Simulation summary

HSE06 run on orthorhombic ordered Cd₀.₅Zn₀.₅S₀.₅Se₀.₅ (space group Pmm2), Ga dopant on a Zn site (site 2 of 3), 1 in 6 finished: theoretical largest eigenvalue gap in the neighborhood of the Fermi level = 1.549 eV, theoretical energy gap between occupied and unoccupied states = 0.000 eV; vs lab value: Cd0.5Zn0.5S0.5Se0.5 (wurtzite, P63mc): band gap 2.43 eV (film, 300 K, optical transmission)
r²SCAN+D3(BJ) run on Nb3Mo3AgAl (space group R3), neutral Ag-on-Mo antisite, 32-atom cell finished: N(E) within ~0.4 eV of E_F = 0.851 states/eV per atom
GGA-PBEsol run on ScIn6GaN8 (space group C2/m), neutral N interstitial, 32-atom cell, from the pure elements finished: E_f = 2.18 eV
HSE06 run on Hf5AgSn3 (space group P63/mcm), Ti substituting for Hf (7-fold site), 1 in 20 finished: substitution energy = 0.22 eV
r²SCAN run on rhombohedral Sc₂Te₃ (space group R3̄c) finished: incompressibility = 52 GPa
r²SCAN run on tetragonal ordered ZrSiTe₀.₅Se₀.₅ (space group P4mm) finished: unit cell dimension a = 3.631 Å, lattice constant c = 9.512 Å
PET-MAD-S 1.6 (machine-learned potential) run on TaRuSi (space group P21/m), neutral Ru-on-Si antisite (next to 3 Ru and 6 Ta), 36-atom cell, from the pure elements finished: E_f = 2.69 eV
r²SCAN run on tetragonal Sr₂Cu₄Ga₃Sn (space group P4̄m2), Pd dopant on a Cu site (site 3 of 3), 6.25% Pd finished: unit cell dimension a = 4.366 Å, lattice constant c = 10.29 Å, average bond length at the dopant site (5 nearest neighbors) = 2.642 Å, change in average atomic volume = 0.345 %
r²SCAN run on orthorhombic LaFe₂AlO₆(100) (space group Imm2), 11.1 Å film finished: ionization energy = 5.39 eV
r²SCAN run on monoclinic ZnSnPSb(010) (space group Cc), 12.7 Å film finished: theoretical energy band gap = 0.52 eV
r²SCAN run on CaZn2Al2 (space group I4/mmm), neutral Ca-on-Al antisite, 25-atom cell, from the pure elements finished: E_f = 1.61 eV
LDA run on triclinic V₃W₃Mo(010) (space group P1̄), 12.6 Å film finished: vacuum work function = 4.35 eV
GGA-PBEsol run on Au3Cu2, (001) film, about 13 Å thick ({111} on the underlying tetragonal axes), with Pd for the outermost Au finished: average nearest-neighbour interatomic distance = 2.579 Å, height difference Δz between the highest and lowest atoms = 11.85 Å, first-neighbor distance from a substitutional site to the film's host atoms = 2.498 Å
MACE-MPA-0 (machine-learned potential) run on Al3InAsSb3 (space group Cm) finished: incompressibility = 51 GPa
r²SCAN run on tetragonal Sr₂CuGe₂O₇(100) (space group P4̄2₁m), 8.3 Å film finished: CBM depth below vacuum = 3.70 eV
WC run on orthorhombic Cu₂₁SiGe₂ (space group Immm) finished: N(E) within ~0.4 eV of E_F = 0.263 states/eV per atom